Compound & Symmetry & Case & Functional & Volume [Å³ per atom] & measured \\
\hline
Al$_{2}$CoCu & I4/mmm, tetragonal & - & revTPSS & 12.0 & - \\
BCuHgSe$_{4}$Zn & I$\bar{4}$, tetragonal & -1% strain applied along the [100] axis & r2SCAN meta-GGA & 20.9 & - \\
SrAuAl2Ge & I4mm & at 0.5 GPa & DFT (PBEsol) & 20.4 & - \\
Al$_{3}$CuSc$_{2}$ & P3m1, trigonal & - & DFT-LDA & 16.8 & - \\
C12H6Se6 & C2/c & - & r²SCAN+D3(BJ) & 15.1 & volume = 16.01 Å³/atom (295 K, diffraction) \\
fluorite-type nickel disilicide & - & - & DFT-LDA & 12.8 & volume = 13.17 Å³/atom (diffraction) \\
I$_{2}$MgO$_{2}$Sr$_{2}$ & C2/m, monoclinic & (001) in-plane biaxial strain of +1% & r2SCAN meta-GGA & 25.3 & - \\
C$_{6}$H$_{7}$N$_{3}$OS & P2$_{1}$/c, monoclinic & pressurized to 3 GPa & HSE06+D3 & 9.0 & C6H7N3OS (P21/c) at ambient pressure: volume = 9.96 Å³/atom (294 K, diffraction) \\